DFT results

With DFT-PBE, we obtain for EuZn₂As₂ (europium zinc arsenide) (No. 164) a net magnetic moment μ of 1.40 Bohr magnetons per atom. Measurements on it find a saturation moment per atom of 1.4 μB (trigonal, single crystal, 2 K, VSM magnetization).

With DFT-PBE, we obtain for MgCr₄Se₈ (magnesium chromium selenide) (No. 160) (in the unit cell of MgCr₄S₈) a net magnetic moment μ of 0.78 Bohr magnetons per atom.

With DFT-PBE, we obtain for Ti₄CrC₅ (titanium chromium carbide) (No. 12) a net magnetic moment μ of 0.00 Bohr magnetons per atom.

With LDA (VWN), we obtain for the Nb-Fe-Pb compound NbFe₆Pb₆ (No. 191) a net magnetic moment μ of 1.11 Bohr magnetons per atom.

With DFT-r2SCAN, we obtain for Ni₂HfTiO₆ (nickel hafnium titanium oxide) (No. 146) (-0.8% (0001) biaxial strain) a net magnetic moment μ of 0.40 Bohr magnetons per atom.

With r2SCAN+rVV10, we obtain for As₂CoAlO₆ (No. 25) a net magnetic moment μ of 0.40 Bohr magnetons per atom.

Calculations on Li2Co2Ta2O9 (P-3c1) with DFT-r2SCAN yield a net magnetic moment μ of 0.00 Bohr magnetons per atom.

With DFT-PBEsol, we obtain for Fe₂GaN (iron gallium nitride) (No. 4) (+1% (010) biaxial strain) a net magnetic moment μ of 0.47 Bohr magnetons per atom.

Calculations on Mo₂V₂S₇Te (No. 156) (+2% (0001) biaxial strain, out-of-plane dimension fixed) with PBE+D3(BJ) yield a net magnetic moment μ of 0.13 Bohr magnetons per atom.

With LDA (VWN), we obtain for MoVS₄ (molybdenum vanadium sulfide) (No. 187) (+1.5% (0001) biaxial strain) a net magnetic moment μ of 0.00 Bohr magnetons per atom.

With PW91, we obtain for the Co-Cu-Al compound CoCuAl (No. 216) a net magnetic moment μ of 0.28 Bohr magnetons per atom.

Calculations on MnCo6Pt (P4/mmm) (+1.5% biaxial strain in the (100) plane) with PBE+rVV10L yield a net magnetic moment μ of 1.44 Bohr magnetons per atom.

With revPBE, we obtain for Ge₂VSbTe₅ (No. 156) (+0.8% (0001) biaxial strain) a net magnetic moment μ of 0.23 Bohr magnetons per atom.

Calculations on ScBi₂FeO₆ (scandium bismuth iron oxide) (No. 146) with LAK yield a net magnetic moment μ of 0.50 Bohr magnetons per atom.

With DFT-r2SCAN, we obtain for Mn3Pt (P-4m2) (-0.75% biaxial strain in the (001) plane) a net magnetic moment μ of 0.00 Bohr magnetons per atom.

Calculations on EuYPt (Pnma) with PBE+U yield a net magnetic moment μ of 2.52 Bohr magnetons per atom.

Calculations on alpha-Sr2VO4 (I4/mmm) with LAK yield a net magnetic moment μ of 0.14 Bohr magnetons per atom.

With DFT-r2SCAN, we obtain for Rb₂NiGe₂O₆ (No. 20) a net magnetic moment μ of 0.18 Bohr magnetons per atom.

With DFT-PBEsol, we obtain for BaVO₂S (No. 25) (opposite spins on successive (010) layers) a net magnetic moment μ of 0.00 Bohr magnetons per atom.

Calculations on Cd₃Mn₂O₅ (cadmium manganese oxide) (No. 2) with PBE+U yield a net magnetic moment μ of 0.00 Bohr magnetons per atom.

Calculations on the Pt-Ni compound PtNi₃ (No. 10) (P = 4 GPa) with DFT-PBE yield a net magnetic moment μ of 0.51 Bohr magnetons per atom. As measured, Ni0.75Pt0.25 (alloy) at ambient pressure has a saturation moment per atom of 0.44 μB.

With DFT-PBEsol, we obtain for KLaRu₂O₆ (potassium lanthanum ruthenium oxide) (No. 121) (+1.5% (001) biaxial strain) a net magnetic moment μ of 0.08 Bohr magnetons per atom.

With DFT-PBEsol, we obtain for SrFe₂ZrO₆ (strontium iron zirconium oxide) (No. 44) (+0.5% (001) biaxial strain) a net magnetic moment μ of 0.60 Bohr magnetons per atom.

Calculations on the Ru-Co compound RuCo₅ (No. 164) with DFT (LDA) yield a net magnetic moment μ of 1.26 Bohr magnetons per atom.